| Compound | Symmetry | System | Method | Result | observed |
|---|---|---|---|---|---|
| o-hafnium oxide | Pca2_1 | (001) plane strained biaxially by +2% | DFT (PBE) | volume 12 Å³/atom | unstrained HfO2 (P21/c): volume 11.53 Å³/atom (diffraction) |
| lanthanum arsenide (LaAs) | P6_3/mmc | initialized in the NiAs-type phase | LAK | energy relative to the rocksalt structure 188.3 meV/atom | - |
| antimony phosphide (SbP) | - | isolated sheet | DFT (PBEsol) | electron affinity 3.8 eV | - |
| MoTa2VO8 | Cm | - | revPBE | magnetic moment 0.3 μB/atom | - |
| ordered Ge2.5Si0.5N4 | R-3m | (0001) plane strained biaxially by +3% | PET-OMat-S+D3(BJ) (machine-learned potential) | energy relative to the unstrained cell 29.64 meV/atom; mean in-plane stress, positive in tension 15.25 GPa | - |
| MnP-type nickel germanide | - | - | rev-vdW-DF2 | density of states within about 0.2 eV of the Fermi level 0.324 states/eV per atom | - |
| ordered GeSe0.5S0.5 | Pmc2_1 | (001) plane strained biaxially by +2.4% | rev-vdW-DF2 | lattice constant a 3.879 Å; lattice constant b 4.453 Å; lattice constant c 10.71 Å; density 4.601 g/cm³; mean distance to the nearest neighbour 2.490 Å; shortest distance from Ge to its first shell of neighbours 2.424 Å | - |
| AuAlO2 | R-3m | - | DFT (PBEsol) | hole mass (harmonic mean over directions) 0.367 m_e | - |
| In3GaS6 | R3 | +1.5% uniaxial strain along [11-20], other dimensions held | DFT (PBE) | energy relative to the unstrained cell 1.616 meV/atom; uniaxial stress, positive in tension 1.665 GPa | - |
| bismuth oxyselenide (Bi2O2Se) | R-3m | - | PBE+D3(BJ) | volume 20 Å³/atom | Bi2O2Se (I4/mmm): volume 18.49 Å³/atom (diffraction) |
| RbYCr2O6 | P4/mmm | AFM stacking of FM (100) layers | DFT (PBE) | lattice constant a 3.898 Å; lattice constant c 7.396 Å; density 5.531 g/cm³; mean distance to the nearest neighbour 2.049 Å | - |
| Ba2TiMoO6 | P4/mmm | -0.5% biaxial strain in the (001) plane | PET-OMAD-S (machine-learned potential) | volume 13 Å³/atom | - |